First-principles data

Task: estimate the r2SCAN+D3(BJ)-ATM result for a neutral missing S atom (site 1 of 4) in Mo₃ReS₈ in Pmm2 (cell size N_atoms = 24) (remark: doubtful).
Answer: mean density of states in a window of roughly ±0.4 eV centred on E_F 0.307 states/eV per atom

Q: What does DFT (r2SCAN) give for Li incorporated on the Sn sublattice in SnSb₂Se₂Te₂ in R3m (on 1 of 4 sublattice sites) (remark: doubtful: it includes the strain energy of another functional's geometry)?
A: The substitution energy E_sub is -1.14 eV.

Task: estimate the DFT-PBE result for a neutral Sn vacancy in MgSnN2 in P-6m2 (32-atom cell) (remark: doubtful).
Answer: mean density of states in a window of roughly ±0.4 eV centred on E_F 0.554 states/eV per atom

Task: estimate the PET-OMat-S (machine-learned potential) result for TiCrN2 in P-6.
Answer: stiffness matrix element C44 109.3 GPa and highest Γ-point phonon frequency of the simulation cell 657.9 cm-1

Task: estimate the rev-vdW-DF2 result for Cl substituting for S in Hf2Si2SeS in P4mm (1 in 4) (remark: doubtful: it includes the strain energy of another functional's geometry).
Answer: substitution energy E_sub 0.96 eV

In experiments on WO2 (P21/c), the work function is 4.95 eV.
Task: estimate the DFT-PBE result for the (001) surface of rutile-type WO₂ (6.7 Å thick film).
Answer: work function φ 3.93 eV

Task: estimate the DFT (r2SCAN) result for the (112̄0) surface of MgSiN₂ in P3m1 (4.7 Å thick film) (remark: doubtful: it includes the strain energy of another functional's geometry).
Answer: specific surface energy 1.43 J/m^2

Q: What does DFT (r2SCAN) give for the (001) surface of alpha-Sr2VO4 in I4/mmm (6.3 Å film)?
A: The mean density of states in a window of roughly ±0.2 eV centred on E_F is 0.372 states/eV per atom, the spin polarization ratio near the Fermi energy is 96.63 % and the highest spin magnetic moment among all atomic sites is 0.972 μB.

Measurements on PbTiO3 (P4mm) find a volume of 12.63 Å³/atom (diffraction).
Task: estimate the r2SCAN+rVV10 result for tetragonal PbTiO₃ (remark: doubtful: it relaxed to a cell whose proportions differ from the given one's by over 8%).
Answer: average volume per atom 12.7 Å³/atom

Task: estimate the PET-OMAD-S (machine-learned potential) result for a neutral missing Ti atom (site 2 of 2) in Ti₂TaNbC₄ in P2/m (32-atom supercell, referenced to the pure elements).
Answer: energy of formation 6.94 eV

Q: What does PET-OMat-S (machine-learned potential) give for a neutral missing Sn atom (site 5 of 9) in Sn₉Si in Cm (Sn-rich case, periodic cell with 30 atoms)?
A: The energy of formation is 1.34 eV.

Task: estimate the DFT-PBE result for Li₆CdCl₈ in Fm3̄m.
Answer: ΔE_f -1.70 eV per atom

Q: What does r2SCAN+rVV10 give for a free-standing 2D crystal of TaMoSe₄ in Cm (layer number N = 1)?
A: The mean density of states in a window of roughly ±0.2 eV centred on E_F is 0.513 states/eV per atom.

Q: What does DFT (r2SCAN) give for the (001) surface of Pd₂SiGe in P2₁ (21.4 Å thick film) (remark: doubtful: it includes the strain energy of another functional's geometry)?
A: The specific surface energy is 0.83 J/m^2.

Q: What does WC give for TiTaSi4 in F222?
A: The mean density of states in a window of roughly ±0.4 eV centred on E_F is 0.286 states/eV per atom.

Q: What does SCAN give for B incorporated on the C sublattice (site 6 of 6) in SnSi₅C₆ in P3m1 (on 1 of 24 sublattice sites) (remark: doubtful)?
A: The net spin magnetisation per cell is 0.249 μB and the highest spin magnetic moment among all atomic sites is 0.038 μB.

Q: What does DFT (LDA) give for NaBiSe₂ in I4₁/amd (remark: doubtful: the k-points may have missed a band edge, or a crossing of bands)?
A: The calculated energy gap is 0.52 eV.

Q: What does DFT-PBE give for the (001) surface of TaGe₂ in Fddd (6.7 Å thick film)?
A: The mean density of states in a window of roughly ±0.2 eV centred on E_F is 0.948 states/eV per atom.

Task: estimate the SCAN result for the (100) surface of CsLiBr₂ in P4/nmm (15.7 Å thick film).
Answer: calculated direct gap E_g,dir 4.938 eV

Task: estimate the PET-OMat-S (machine-learned potential) result for Ge substituting for Si in Co2HfSi2 in I4/mmm (1 in 10).
Answer: substitution energy E_sub 0.88 eV

In experiments on MgO (Fm-3m), the electron affinity is 1 eV.
Task: estimate the hybrid DFT (HSE06) result for the (101̄0) surface of B4 MgO (14.3 Å thick film).
Answer: electron affinity 2.16 eV

Task: estimate the DFT (LDA) result for a free-standing 2D crystal of Fe₂STe (remark: doubtful).
Answer: work function φ 4.84 eV

Q: What does RPBE give for the (112̄0) surface of Rb₂SnF₆ in P3̄m1 (9.3 Å thick film) (remark: doubtful: it includes the strain energy of another functional's geometry)?
A: The specific surface energy is 0.25 J/m^2.

Task: estimate the WC result for Ti incorporated on the Ta sublattice in TaIrCo₂ in P4/mmm (x_Ti = 12.5%).
Answer: mean density of states in a window of roughly ±0.4 eV centred on E_F 0.871 states/eV per atom

Task: estimate the DFT (r2SCAN) result for the (110) surface of SiSe2 in I-42d (6.0 Å film).
Answer: calculated direct gap E_g,dir 2.129 eV

In the lab, LiCl (Fm-3m) shows a formation enthalpy of -408.8 kJ/mol (cubic, 298 K).
Q: What does PBE+D3(BJ) give for rock-salt LiCl?
A: The ΔE_f is -2.10 eV per atom.

Q: What does MACE-MPA-0 (machine-learned potential) give for neutral interstitial O in Ti₂Al₅ in R3̄m (Ti-rich case, periodic cell with 28 atoms)?
A: The energy of formation is -5.64 eV.

Task: estimate the PET-OMat-S (machine-learned potential) result for MnCdV₂O₇ in C2.
Answer: speed of sound (shear waves, polycrystal) 2.500 km s⁻¹ and Debye temperature Θ_D from the average sound velocity 346.4 K

Q: What does DFT-PBE give for FeB-type HfSi?
A: The mean density of states in a window of roughly ±0.2 eV centred on E_F is 0.215 states/eV per atom.

Task: estimate the PBE+D3(BJ) result for a free-standing 2D crystal of WSSe in R3m (4-layer-thick film) (remark: doubtful).
Answer: work function φ 3.25 eV

Q: What does DFT-PBEsol give for a neutral missing Ti atom in Sr₂HfTiO₆ in I4/m (cell size N_atoms = 40)?
A: The calculated occupied-unoccupied gap is 0.000 eV.

Task: estimate the PBE+D3(BJ) result for W₃MoSe₄Te₃S in Pm.
Answer: ΔE_f -0.43 eV per atom